First-principles data

crystal & space group & case & observed & functional & result \\
\hline
CaTiO$_{3}$ & R$\bar{3}$ & - & CaTiO3 (Pnma): volume 11.18 Å³/atom (298 K, diffraction) & rigid-ion Morse (force field) & volume 12.4 A^3/atom \\
In3SbSe2 & I4/mmm & +2.4% uniaxial strain along [110], other dimensions held & - & r2SCAN meta-GGA & lowest optical phonon frequency at Γ (imaginary shown as negative) -38.42 cm-1 \\
PdPt$_{3}$Ge$_{4}$ & Pm & - & - & DFT (PBEsol) & polycrystalline longitudinal sound velocity 4.377 km/s; v$_{t}$ (polycrystal) 2.201 km/s; Debye temperature from elastic constants 291.1 K \\
Ca$_{3}$Se$_{2}$Te & P$\bar{3}$m1 & - & - & HSE06 hybrid DFT & calculated minimum vertical band gap 3.249 eV; directional harmonic mean hole mass ⟨1/m$_{h}$*⟩⁻¹ 0.425 m0; G$_{VRH}$ 31.19 GPa; VRH Young's modulus 76.56 GPa; elastic stiffness constant C$_{11}$ 86.09 GPa; elastic stiffness constant C$_{12}$ 24.61 GPa \\
Te$_{2}$P$_{2}$S & R$\bar{3}$m & - & - & HSE06+D3 & volume 22.6 A^3/atom \\
HfCuGa$_{5}$ & P4/mmm & - & - & PET-OMat-S (machine-learned potential) & elastic stiffness constant C$_{44}$ 32.76 GPa; Voigt-Reuss-Hill Poisson ratio ν$_{VRH}$ 0.349; polycrystalline longitudinal sound velocity 3.870 km/s; v$_{t}$ (polycrystal) 1.864 km/s; Debye temperature from elastic constants 242.0 K \\
Cs$_{2}$SbOF$_{5}$ & I4mm & - & - & DFT (PBEsol) & elastic stiffness constant C$_{33}$ 20.25 GPa; elastic stiffness constant C$_{44}$ 5.34 GPa; Voigt-Reuss-Hill Poisson ratio ν$_{VRH}$ 0.331; polycrystalline longitudinal sound velocity 2.219 km/s; v$_{t}$ (polycrystal) 1.114 km/s; Debye temperature from elastic constants 133.5 K \\
InAl$_{7}$N$_{5}$AsP$_{2}$ & Pm & uniaxial strain ε = +2% along [010] & - & evGW@r2SCAN & calculated energy band gap 1.13 eV \\